DFT results

crystal & space group & system & experiment & method & remark & result \\
\hline
Ba4SrTe5 & R-3m & +3.6% uniaxial strain along [0001], other dimensions held & - & B3PW91 & - & calculated VBM–CBM gap 2.81 eV \\
Cu5Ag & P-6m2 & - & - & vdW-DF & - & ΔEf 0.08 eV/atom \\
Cd4Hg2S4TeSe & P1 & - & - & TPSS & - & hole conductivity effective mass (directional harmonic mean) 0.143 m_0 \\
Hf2ScN & P63/mmc & -2.4% uniaxial strain along [11-20] & - & HSE06 & - & DOS within ~0.2 eV of EF 0.509 states/eV per atom; strain-induced change in total energy 8.301 meV per atom; uniaxial normal stress (compression negative) -6.455 GPa \\
RbHI2 & I4/mcm & - & - & HSE06 & - & bulk elastic modulus 8 GPa \\
CaBi2HfO6 & R3 & -3.6% biaxial strain in the (0001) plane & - & HSE06 & - & lowest optical phonon frequency at Γ (imaginary shown as negative) 73.10 cm^-1 \\
ZrZnSn2 & P4/mmm & on the lattice of ZrZnAl2 & - & r2SCAN & - & lowest optical phonon frequency at Γ (imaginary shown as negative) 124.7 cm^-1 \\
CaLaAsTe & R3m & - & - & r2SCAN & - & average volume per atom 31.2 Å³/atom \\
powellite (CaMoO4) & - & +1% biaxial strain in the (110) plane, other dimensions held & unstrained CaMoO4 (I41/a): band gap = 3.87 eV (powder, optical band gap) & vdW-DF-C09 & - & calculated VBM–CBM gap 3.16 eV \\
Mg2CdO3 & Immm & - & - & AM05 & doubtful: it includes the strain energy of another functional's geometry & ΔEf -2.03 eV/atom \\
ScNiBi & F-43m & on the lattice of YNiBi & - & rSCAN & - & net magnetization 0.00 μB/atom \\
PtAl5 & P-3m1 & on the lattice of NiAl5 & - & HSE06 & without LO-TO splitting & highest-frequency Γ mode without LO–TO splitting 397 cm^-1 \\
BaAg2Br8 & I422 & - & - & optB88-vdW & - & calculated VBM–CBM gap 0.00 eV \\
L12 Ni3Ge & - & - & - & r2SCAN & - & average Fermi velocity 1.517 10⁵ m/s \\
KCuO & I4/mmm & - & - & HSE06 & without LO-TO splitting & highest-frequency Γ mode without LO–TO splitting 598 cm^-1 \\
Al2CO & R-3m & - & - & WC & - & calculated smallest direct gap 0.689 eV \\
Sc2Te2S & R-3m & - & - & vdW-DF-C09 & - & lowest optical phonon frequency at Γ (imaginary shown as negative) 70.25 cm^-1 \\
Hf3TaAl2C2 & P3m1 & - & - & PBEsol & - & lowest optical phonon frequency at Γ (imaginary shown as negative) 56.91 cm^-1; phonon resistivity ρph perpendicular to c at T = 300 K 19.78 μΩ-cm; c-axis resistivity due to electron-phonon scattering at 300 K 37.40 μΩ-cm; electron-phonon mass enhancement parameter λ 0.252; mean free path of electrons at 300 K 9.458 nm \\
RbCsMgBrCl3 & I4mm & - & - & r2SCAN+D3(BJ) & doubtful: it includes the strain energy of another functional's geometry & ΔE_mix vs. I4mm RbCsMgCl4 and I4mm RbCsMgBr4 -10.81 meV per atom \\
Cd2BiSbO6 & R-3 & - & - & PBEsol & - & calculated smallest direct gap 2.507 eV \\
WRu3Si4 & R3 & - & - & LDA & - & average volume per atom 13.1 Å³/atom \\
CdI2-type SnSe2 & - & +2% uniaxial strain along [0001] & unstrained SnSe2 (P-3m1): thermal conductivity = 6.9 W/(m K) (single crystal, in the basal plane, 300 K, laser flash), thermal conductivity = 0.9 W/(m K) (single crystal, along c, 300 K, laser flash) & rev-vdW-DF2 & - & lowest optical phonon frequency at Γ (imaginary shown as negative) 116.0 cm^-1; isotropic average of the lattice thermal conductivity tensor at 300 K 5.123 W/mK; phonon thermal conductivity κph in the plane normal to c at 300 K 7.199 W/mK; lattice thermal conductivity κL along c at 300 K 0.970 W/mK; Tr(κL)/3 at 300 K with zero isotopic mass variance 5.202 W/mK \\
Y2ZrScP2 & Immm & - & - & r2SCAN & - & ρ 4.987 g/cc; avg. NN distance rNN 2.870 Å; mean Sc–neighbor distance (8 nearest neighbors) 2.844 Å; mean Zr–neighbor distance (8 nearest neighbors) 2.840 Å \\
LaMgNi2Ga2 & P-3m1 & at 6 GPa & - & PET-OMat-S (machine-learned potential) & - & average volume per atom 17.1 Å³/atom \\